Calculated properties

| formula | symmetry | case | theory | remark | electron effective mass [m₀] | experiment |
|---|---|---|---|---|---|---|
| WMoS4 | Cm | -2.4% biaxial strain in the (100) plane | PBE+D3(BJ) | doubtful | 0.49 | - |
| Sc3InN4 | C2/m | -1.5% biaxial strain in the (001) plane | DFT (PBEsol) | - | 0.33 | - |
| trigonal Al₃As₅In₃P | P3m1 | +3% (0001) biaxial strain | r2SCAN meta-GGA | - | 0.09 | - |
| calcite-type cadmium(II) carbonate | - | +1.5% (0001) biaxial strain | MS2 | - | 0.54 | - |
| orthorhombic LaO₆Pb₂Ta | Pmm2 | - | r2SCAN meta-GGA | - | 0.41 | - |
| trigonal ordered In₀.₅Ga₀.₅P | P3m1 | at a pressure of 6 GPa | DFT (PBE) | - | 0.12 | In0.5Ga0.5P (alloy, F-43m): electron mass 0.092 m_e (film, optically detected cyclotron resonance) |
| GeBi2Te4 | - | sheet | DFT (PBEsol) | doubtful: the gap is so narrow that the bands may be inverted | 0.08 | - |
| vacancy-ordered double perovskite rubidium hexachlorotellurate(IV) | Fm3̄m | -3.6% biaxial (001) strain at constant perpendicular cell length | AM05 | - | 0.55 | - |